{"formula": "anatase hafnia", "xc": "optB88-vdW", "calculated minimum vertical band gap [eV]": 4.804, "experiment": "HfO2 (monoclinic, P21/c): smallest direct gap 5.61 eV (powder, 300 K, diffuse reflectance)"}
{"formula": "rhombohedral In4Al3P4Sb3", "sg": "R3m", "xc": "DFT-r2SCAN", "unit-cell parameter a [Å]": 4.249, "cell length c [Å]": 73.02, "mass per unit volume [g/cm^3]": 4.491, "average nearest-neighbor distance [Å]": 2.524}
{"formula": "monoclinic strontium cadmium hydride (SrCd2H6)", "sg": "C2/m", "xc": "DFT-HSE06", "calculated band gap [eV]": 2.62}
{"formula": "trigonal calcium tin sulfide (CaSn2S3)", "sg": "P-3m1", "xc": "DFT-r2SCAN", "effective mass of electrons [m_e]": 0.24}
{"formula": "monoclinic NbTa4PtAl2 intermetallic", "sg": "Pm", "xc": "HSEsol+SOC", "calculated band gap [eV]": 0.00}
{"formula": "IrCu4Ag", "sg": "P3m1", "case": "+1% uniaxial strain along [11-20]", "xc": "DFT-HSE06", "calculated band gap [eV]": 0.00}
{"formula": "trigonal Mn6CAs2", "sg": "P-31m", "case": "10 GPa", "xc": "PBEsol+DMFT", "max. long-lived d moment (PM state) [μB]": 0.555, "largest instantaneous d-shell magnetic moment [μB]": 2.054, "quasiparticle mass enhancement": 1.643}
{"formula": "hexagonal lithium disulfide", "sg": "P6_3/mmc", "case": "ε_biax = +3% in the (0001) plane", "xc": "MS-PBEl", "effective mass of electrons [m_e]": 0.62}
{"formula": "monoclinic iron titanium telluride (FeTi2Te4)", "sg": "C2/m", "xc": "PET-OMat-S (machine-learned potential)", "VRH shear modulus G [GPa]": 31.74, "aggregate Young's modulus Y (VRH) [GPa]": 75.24, "Poisson's ratio (Hill)": 0.185, "vL (polycrystal) [km/s]": 3.506, "aggregate shear-wave velocity VS [km/s]": 2.179, "θD from elastic constants [K]": 249.7}
{"formula": "trigonal Hf4SnS4Se6", "sg": "P3m1", "xc": "SCAN+rVV10", "calculated band gap [eV]": 0.61}
{"formula": "hexagonal tantalum niobium vanadium nitride (Ta2Nb2VN5)", "sg": "P-6m2", "case": "ε_biax = -3% in the (0001) plane", "xc": "DFT-PBEsol", "density of states N(E) averaged over approximately EF ± 0.2 eV [states/eV per atom]": 0.077, "ΔE vs. the undeformed cell [meV atom⁻¹]": 48.67, "mean in-plane normal stress in the tension-positive convention [GPa]": -26.46}
{"formula": "rhombohedral magnesium nickel gallium oxide (Mg2NiGaO6)", "sg": "R3", "case": "ε_biax = +1% in the (0001) plane", "xc": "DFT-HSE06", "magnetic moment [μ_B/atom]": 0.10}